DFT results

## Ni34Mn3O40 [#139], O self-interstitial
r2SCAN+U results
binding energy E_b of one inserted O atom: -1.87 eV
ΔV_rel(O_i): 10.0 Å^3
net cell magnetic moment change ΔM for one added O atom: 0.00 μ_B
abs(ΔV) for one added O atom: 10.05 Å^3

## Co4Si [#2]
DFT (r2SCAN) results
calculated VBM–CBM gap: 0.0 eV

## LiAlSe2 [#122]
G0W0 with spin-orbit coupling results
calculated VBM–CBM gap: 4.8 eV
observed: LiAlSe2 (Pna21): band gap 3.6 eV (powder, optical band gap)

## SrNi2Pt3 [#191]
DFT (r2SCAN) results
enthalpy of formation: -0.5 eV/atom

## Ti2NbSn [#63], N in an interstitial position
DFT (r2SCAN) results
binding energy E_b of one inserted N atom: 3.34 eV
ΔV_rel(N_i): 5.2 Å^3
net cell magnetic moment change ΔM for one added N atom: 0.00 μ_B

## K2NiF4-type Ba2ZrO4, (001) face
r2SCAN+rVV10 results
H2O adsorption energy E_ads from the exchange-correlation functional used in this trial: -1.08 eV

## Fe3Pd5 [#65], (111) face
DFT (r2SCAN) results
surface energy γ: 1.8 J m⁻²

## TiV2B4 [#71], (110) face
DFT (r2SCAN) results
work function: 4.4 eV

## AuSi [#63], (100) face
DFT (r2SCAN) results
work function: 4.6 eV

## In2SnO5 [#63], ion: O, by: vacancy, directions: 3
HSE06 (on a learned potential's structures, which DFT didn't relax again where its forces were small, with any size correction from that potential's own relaxations, and in HSE06's lattice) results
remark: here with no correction for the supercell's size
O vacancy migration barrier for 3D diffusion (HSE06): 1.68 eV

## YSc2Mg2 [#63], (021) face
DFT (r2SCAN) results
work function: 3.2 eV

## Ca2Ge7O16 [#117], substitutional As on the Ge site
r2SCAN, against HSE06's band edges results
donor energy level below the bottom of the conduction band: 1.40 eV
deepest defect transition level, from the nearer of the VBM and CBM: 1.40 eV